First-principles data

Task: estimate the PBE result for PbSi$_{5}$Ge$_{6}$ (P3m1) (remark: doubtful).
Answer: near-Fermi-level density of states (DOS, window half-width ≈ 0.4 eV) 0.122 states/eV per atom

Task: estimate the PET-MAD-S 1.6 (machine-learned potential) result for IrCuAl$_{6}$ (P$\bar{6}$m2).
Answer: lowest Γ-point phonon frequency excluding acoustic modes (imaginary reported as negative) -63.49 cm⁻¹

Q: What does PET-OMAD-S+D3(BJ) (machine-learned potential) give for ZrSiO4 (I41/amd) (+3% biaxial strain in the (100) plane, other dimensions held)?
A: The E$_{strained}$ − E$_{unstrained}$ is 32.23 meV atom⁻¹ and the mean in-plane stress σ$_{∥}$ (positive = tensile) is 14.82 GPa.

Task: estimate the r2SCAN result for B2 NiMn (Pm$\bar{3}$m) (P = 8 GPa).
Answer: volume 11.9 Å3/atom
Measurements on NiMn (Pm-3m) at ambient pressure find a volume of 13.23 Å³/atom (diffraction).